First-principles data

| formula | space group | case | method | remark | result | measured |
|---|---|---|---|---|---|---|
| tetragonal Ga7As6Sb | I-4m2, No. 119 | - | r2SCAN | - | m_h* (harmonic average over directions) 0.109 mₑ | - |
| monoclinic Ca4O3F2 | C2/m, No. 12 | - | r2SCAN+D4 | - | computed electronic band gap 4.7 eV | - |
| bct Si | I4/mmm, No. 139 | ε_[001] = -0.75%, uniaxial | CHGNet 0.3.0 (machine-learned potential) | - | strain-induced change in total energy 0.232 meV/atom; applied uniaxial stress (σ > 0 for tension) -0.444 GPa | - |
| HfSb2 | P4/nmm | +4.5% shear strain between [110] and [001] | r2SCAN | - | mean NN distance 2.963 Å; smallest first-neighbour distance of hafnium 3.000 Å; longest Hf–X distance (X = first-shell neighbor) 3.120 Å | - |
| SrGaB2O6 | R-3 | +1% biaxial strain in the (0001) plane | r2SCAN | - | lowest optical phonon frequency at Γ (imaginary shown as negative) 126.0 cm^-1 | - |
| full-Heusler ScPd2Sn | - | ε_[001] = +2%, uniaxial | r2SCAN | - | volume 18 A^3/atom | unstrained ScPd2Sn (Fm-3m): volume = 17.19 Å³/atom (diffraction) |
| defect chalcopyrite HgGa2S4 | I-4 | - | PBEsol+D3 | - | volume 22 A^3/atom | volume = 22.21 Å³/atom (diffraction) |
| tetragonal HfZrMoZn | P4mm, No. 99 | - | SevenNet-0 (machine-learned potential) | - | elastic stiffness constant C44 24.30 GPa; isotropic Poisson ratio (VRH) 0.417; speed of sound (longitudinal, polycrystalline) 3.934 km/s; transverse acoustic velocity v_T in polycrystalline form 1.484 km/s; θ_D from elastic constants 187.9 K | - |
| cubic V4SiTe8 | F-43m, No. 216 | - | r2SCAN | - | magnetic moment 0.6 μ_B/atom | - |
| monoclinic Zn4SSe2Te | C2/m, No. 12 | - | r2SCAN | - | ⟨d⟩ from the Zn site to its 6 NNs 2.704 Å | - |
| rhombohedral CdTl4Sb4S | R3m, No. 160 | - | HSE06 | - | computed electronic band gap 0.0 eV | - |
| BeZnSi2SbP3 | P1 | - | r2SCAN | doubtful | average electronic part of the relative permittivity 10.45; directionally averaged long-wavelength refractive index 3.232 | - |
| cubic Mn6InGaC2 | Fm-3m, No. 225 | +2% uniaxial deformation along [001], cell otherwise fixed | r2SCAN | - | lowest optical phonon frequency at Γ (imaginary shown as negative) 97.13 cm^-1 | - |
| cubic Mn4Co4BiSb3 | P-43m, No. 215 | - | PBEsol+DMFT | - | max. long-lived d moment (PM state) 3.384 Bohr magnetons; largest unscreened (instantaneous) d-shell local moment 3.578 Bohr magnetons | - |
| orthorhombic Sr3PbO4 | Amm2, No. 38 | - | r2SCAN+rVV10 | doubtful: the cell and its end members may not have kept one structure | mixing energy relative to PbO and SrO in the Pbcm structure 8.830 meV/atom | - |
| monoclinic Na4AgF4Br | Cm, No. 8 | - | r2SCAN | - | m_e* 0.53 mₑ | - |